We ran r2SCAN on NaReO4 [Cmcm] and found that its average volume per atom is 16.4 Å^3/atom.
When BC2N [Pmm2] is calculated with DD-r2SCANH, the theoretical band-gap energy is 3.24 eV. Measurements on BC2N (phase not stated) find a band gap of 2.0 eV.
When MgFeMo2O8 [C2/c] is calculated with r2SCAN+U, the ΔHf is -2.12 eV per atom.
We ran HSE06 on thorium germanate [I41/a] and found that its theoretical band-gap energy is 6.08 eV.
We ran r2SCAN on V4Ru3Ge [Im-3m] (no spin) and found that its average volume per atom is 13.4 Å^3/atom.
We ran r2SCAN on L12 TmIn3 and found that its ΔHf is -0.48 eV per atom.
We ran r2SCAN+rVV10 on potassium manganate(VII) [I41/a] and found that its average volume per atom is 15.2 Å^3/atom. When KMnO4 (Pnma) is measured, the volume is 16.20 Å³/atom (diffraction).
We ran r2SCAN+U on CuFe(BO3)2 [R-3] and found that its average volume per atom is 8.8 Å^3/atom.
We ran PBE on lead bromide iodide [I4/m] and found that its average volume per atom is 49.1 Å^3/atom.
When FeOCl-type zirconium nitride iodide is calculated with vdW-DF3-opt2, the ΔHf is -1.53 eV per atom.
We ran r2SCAN+rVV10 on CaBePCl [P-3m1] and found that its ρ is 2.42 g cm⁻³, its E_compound − E_competing phases is 39 meV per atom and its crystal binding energy relative to isolated atoms is 4.30 eV per atom.
We ran r2SCAN+rVV10 on BaMn(BO3)2 [R-3] and found that its shear modulus μ is 49 GPa and its E-modulus is 130 GPa.
When Rb2LiFeF6 [P4/mmm] is calculated with HSE06, the decrease in HSE06 Eg on switching to the FM configuration is 0.27 eV and the HSE06 band gap in the ferromagnetic state is 4.19 eV.
We ran HSE06 on Pb4S3Br2 [Cmcm] and found that its theoretical band-gap energy is 1.94 eV.
When BaFeO2 [Cmcm] is calculated with r2SCAN+U, the largest site-resolved magnetic moment is 3.34 Bohr magnetons, the spontaneous magnetization is 0.00 T and the energy of the lowest non-ferromagnetic order relative to the ferromagnetic state is -65 meV per magnetic atom.
We ran r2SCAN+rVV10 on Tl2Al4Te9 [P4/m] and found that its ρ is 5.81 g cm⁻³, its E_compound − E_competing phases is 26 meV per atom and its crystal binding energy relative to isolated atoms is 3.26 eV per atom.